DFT (r2SCAN) predicts that tetragonal ordered PbTi<sub>0.5</sub>Hf<sub>0.5</sub>O<sub>3</sub> (space group P4/mmm) (at 4 GPa) has a lattice constant a of 4.021 Å, a lattice constant c of 7.964 Å, a density of 9.503 g/cm³, a mean distance to the nearest neighbour of 2.132 Å, a shortest distance from O to its first shell of neighbours of 1.909 Å and a longest distance from O to its first shell of neighbours of 2.072 Å.

DFT (r2SCAN) gives rhombohedral ordered Cd<sub>0.5</sub>Hg<sub>0.5</sub>Se<sub>0.25</sub>Te<sub>0.75</sub> (space group R3m) a volume of 34 Å³/atom.

DFT (PBEsol) gives hexagonal ordered Ta<sub>0.4</sub>Nb<sub>0.6</sub>N (space group P-6m2) a lattice constant a of 2.929 Å, a lattice constant c of 14.31 Å, a density of 11.09 g/cm³ and a mean distance to the nearest neighbour of 2.213 Å.

DFT (PBEsol) gives rhombohedral Sn<sub>2</sub>CdCuO<sub>6</sub> (space group R3) (at 10 GPa) a net magnetic moment of 0.1 μB/atom.

mBJ predicts that tetragonal NbGaPb<sub>2</sub>O<sub>6</sub> (space group P4/mmm) has a hole mass (harmonic mean over directions) of 0.619 m_e.

DFT (PBEsol) gives Na2GaAlO4 (space group Pc) a mean electron effective mass of 0.39 m_e.

HSE06@PBE gives tetragonal silica (space group I4<sub>1</sub>/amd) a theoretical smallest direct gap of 8.937 eV. In experiments on SiO2 (P42/mnm), the optical gap is 8.75 eV (single crystal, 290 K, optical absorption threshold).

DFT (r2SCAN) gives orthorhombic ordered AgGaTe<sub>0.5</sub>Se<sub>1.5</sub> (space group Fmm2) an elastic Debye temperature of 197.5 K.

MACE-MPA-0 (machine-learned potential) predicts that WAs2 (space group I4/mmm) has a formation energy of 0.2 eV/atom.

DFT (PBEsol) predicts that rhombohedral germanium telluride (biaxially strained by +1.5% in the (0001) plane) (remark: doubtful) has a mean electron effective mass of 0.18 m_e.

PET-MAD-S 1.6 (machine-learned potential) gives hexagonal Pb<sub>4</sub>Hg<sub>3</sub>InNa<sub>8</sub> (space group P-6m2) a volume of 29 Å³/atom.

PBE+D3(BJ) predicts that orthorhombic ReMo<sub>3</sub>S<sub>8</sub> (space group Pmm2) (biaxially strained by -3% in the (010) plane) has a volume of 16 Å³/atom.

vdW-DF-cx gives trigonal silicon carbide (space group P3m1) a density of states within about 0.2 eV of the Fermi level of 0.314 states/eV per atom.

optB88-vdW gives orthorhombic YAl<sub>2</sub>N<sub>3</sub> (space group Immm) a volume of 11 Å³/atom.

DFT (PBEsol) predicts that Cu2SSe (space group P-6m2) has a lowest optical phonon at the zone centre (negative if imaginary) of 88.38 cm⁻¹.

DFT (PBEsol) gives monoclinic Zr<sub>3</sub>SiO<sub>8</sub> (space group C2/m) a density of 5.223 g/cm³, a mean distance to the nearest neighbour of 1.917 Å, a lattice constant a of 9.216 Å, a lattice constant b of 6.257 Å, a lattice constant c of 4.740 Å and a β of the conventional cell of 90.28 °.

DFT (PBE) gives trigonal Zn<sub>2</sub>CdS<sub>2</sub>Se (space group P3m1) a formation energy of -0.7 eV/atom.

DFT-LDA gives trigonal Al<sub>2</sub>AsBi (space group P3m1) a bulk modulus of 58 GPa.

DFT (PBE) predicts that tetragonal KSb<sub>2</sub>NbO<sub>6</sub> (space group P4mm) has a mean electron effective mass of 0.55 m_e.

DFT (r2SCAN) predicts that SbNiO2F2 (space group C2/c) has a net magnetic moment of 0.0 μB/atom.

MACE-MPA-0 (machine-learned potential) predicts that cubic Cd<sub>2</sub>ScSbO<sub>6</sub> (space group Fm-3m) has a lowest optical phonon at the zone centre (negative if imaginary) of -270.9 cm⁻¹.

HSE06@PBE predicts that Ge3CO8 (space group C2) (on the lattice of Si3CO8) has a theoretical smallest direct gap of 5.400 eV.

hybrid DFT (HSE06) gives cubic Al<sub>4</sub>FeHgSe<sub>8</sub> (space group F-43m) a largest spin moment on one atom of 3.529 μB.

DFT (PBEsol) predicts that Ba2ScNbO6 (space group P4/mmm) (P4/mmm order with 33% unlike pairs) has a volume of 14 Å³/atom.